Compound & Space group & System & observed & Theory & Remark & Result \\
\hline
Ga$_{2}$B$_{2}$N$_{3}$P & R3m, rhombohedral & lattice fixed to that of In$_{2}$B$_{2}$N$_{3}$P & - & r²SCAN+rVV10 & - & DOS near E$_{F}$ (about ±0.2 eV) 0.115 states/eV per atom \\
MgTiO$_{3}$ & Cmcm, orthorhombic & lattice fixed to that of MgSiO$_{3}$ & - & r²SCAN & - & mean distance to the closest neighbouring atom 1.892 Å; average nearest-neighbor distance at the 6-coordinate Ti site 1.885 Å \\
YSbS & Pmmn, orthorhombic & lattice fixed to that of YAsS & - & PBEsol & - & DOS near E$_{F}$ (about ±0.4 eV) 0.093 states/eV per atom; arithmetic mean of the Voigt and Reuss shear moduli 68.13 GPa; polycrystalline Young's modulus (Hill) 176.0 GPa; Poisson's ratio (Voigt–Reuss–Hill average) 0.292; longitudinal sound speed in the polycrystalline material 5.887 km s⁻¹; transverse elastic wave velocity in the polycrystal 3.192 km s⁻¹ \\
Cd$_{7}$HgS$_{6}$Se$_{2}$ & P3m1, trigonal & - & - & TPSS & - & directional harmonic mean hole mass ⟨1/m$_{h}$*⟩⁻¹ 0.255 m₀ \\
Cd$_{6}$MgZnS$_{6}$Se$_{2}$ & Fmm2, orthorhombic & ε$_{biax}$ = +2.4% in the (010) plane & - & r²SCAN & - & lattice parameter a 8.476 Å; b 8.094 Å; lattice parameter c 23.98 Å; theoretical density 4.500 g/cm³; mean distance to the closest neighbouring atom 2.516 Å; min. Zn–1NN distance 2.374 Å \\
Sn$_{2}$Zn$_{2}$SeTe$_{3}$ & P3m1, trigonal & - & - & rev-vdW-DF2 & - & directional harmonic mean hole mass ⟨1/m$_{h}$*⟩⁻¹ 1.153 m₀ \\
Mg$_{2}$CrTaN$_{4}$ & P2/m, monoclinic & +0.75% [100] uniaxial strain & - & PBEsol & - & volume 9.9 Å^3/atom \\
Ca$_{3}$V$_{2}$O$_{8}$ & C2/m, monoclinic & uniaxially strained by -2.25% along [010], zero transverse strain & - & PET-OMat-S (machine-learned potential) & - & total energy per atom referenced to zero strain 3.088 meV atom⁻¹; uniaxial stress σ (positive in tension) -3.230 GPa \\
Re$_{3}$Se$_{4}$Te$_{2}$ & P3m1, trigonal & under 3 GPa & - & r²SCAN+D3(BJ) & - & lattice parameter a 3.389 Å; lattice parameter c 19.40 Å; theoretical density 9.718 g/cm³; mean distance to the closest neighbouring atom 2.560 Å; average nearest-neighbor distance at the 6-coordinate Re site 2.561 Å \\
CTe2 & Pbcn & - & - & PET-MAD-S 1.6+D3(BJ) (machine-learned potential) & - & lowest zone-center optical phonon frequency (negative if imaginary) 19.27 cm-1 \\
CrPt$_{4}$ & P$\bar{1}$, triclinic & - & - & PBEsol+DMFT & - & largest screened d-shell local moment in the paramagnetic phase 2.872 Bohr magnetons; largest instantaneous d-shell magnetic moment 3.317 Bohr magnetons \\
CaSr$_{4}$O$_{5}$ & C2/m, monoclinic & - & - & PET-MAD-S 1.6 (machine-learned potential) & without LO-TO splitting & highest optical phonon frequency at Γ 428 cm-1 \\
Ti2TaNbRu2Al10 & I4/mmm & - & - & GAM & - & DOS near E$_{F}$ (about ±0.4 eV) 0.660 states/eV per atom \\
CS$_{14}$ & R$\bar{3}$m, rhombohedral & - & - & PET-OMat-S+D3(BJ) (machine-learned potential) & without LO-TO splitting & highest optical phonon frequency at Γ 1520 cm-1 \\
Ta3W3Mo2 & Immm & - & - & PBEsol & - & DOS near E$_{F}$ (about ±0.2 eV) 0.466 states/eV per atom \\
RhCuZn$_{4}$ & C2/m, monoclinic & - & - & BEEF-vdW & - & DOS near E$_{F}$ (about ±0.2 eV) 0.357 states/eV per atom \\
ZrTiSn$_{2}$Se$_{2}$ & P4mm, tetragonal & under 2 GPa & - & r²SCAN & - & volume 20.8 Å^3/atom \\
Ir$_{5}$Al$_{7}$ & P3m1, trigonal & - & - & PBEsol & - & DOS near E$_{F}$ (about ±0.4 eV) 0.512 states/eV per atom \\
In$_{4}$HgSe$_{3}$ & P2/c, monoclinic & - & - & r²SCAN & - & average nearest-neighbor distance at the 6-coordinate Se site 2.954 Å \\
CaC$_{2}$ & I4/mmm, tetragonal & - & - & optB88-vdW & - & m$_{e}$* 0.45 m₀ \\
Ag$_{3}$AsS$_{4}$ & I$\bar{4}$2m, tetragonal & - & - & GW (G0W0 from PBEsol) & - & calculated lowest direct bandgap 1.165 eV \\
YSO & P1, triclinic & - & - & HSE06 & - & directional harmonic mean hole mass ⟨1/m$_{h}$*⟩⁻¹ 1.633 m₀ \\
wurtzite ZnSe & P6$_{3}$mc, hexagonal & -1.5% [1$\bar{1}$00] uniaxial strain & unstrained ZnSe (P63mc): volume = 22.39 Å³/atom (diffraction) & Stillinger-Weber (force field) & - & volume 22.6 Å^3/atom \\
PbCd$_{3}$S$_{4}$ & Pm, monoclinic & - & - & PBEsol+D3(BJ) & - & calculated lowest direct bandgap 1.577 eV \\
RbHg$_{2}$GaTe$_{4}$ & I222, orthorhombic & - & - & r²SCAN & - & m$_{e}$* 0.23 m₀ \\
LuVPO & Pmma, orthorhombic & ε$_{biax}$ = +1% in the (100) plane & - & PBEsol+DMFT & - & largest screened d-shell local moment in the paramagnetic phase 2.823 Bohr magnetons; largest instantaneous d-shell magnetic moment 3.000 Bohr magnetons \\
NbPt$_{6}$Sn & P4/mmm, tetragonal & - & - & optB88-vdW & - & DOS near E$_{F}$ (about ±0.2 eV) 0.688 states/eV per atom \\
ZrFe4Al8 & I4/mmm & at 5 GPa & - & HSE06 & doubtful & volume 14.1 Å^3/atom \\
Sn2MgO3 & Pmn21 & - & - & r²SCAN & - & lattice parameter a 3.330 Å; b 4.840 Å; lattice parameter c 14.25 Å; theoretical density 4.480 g/cm³; mean distance to the closest neighbouring atom 1.992 Å; min. Mg–1NN distance 1.908 Å \\
Ag2MgSiO4 & I-4 & at 2 GPa & - & DD-RSH-CAM & - & calculated bandgap 3.77 eV \\
Au$_{4}$Ga$_{3}$P$_{3}$ & P3m1, trigonal & - & - & r²SCAN & - & volume 18.8 Å^3/atom \\
AcLaTl2Te3Se & C2/m & -1% biaxial strain in the (001) plane & - & PBEsol & - & m$_{e}$* 0.64 m₀ \\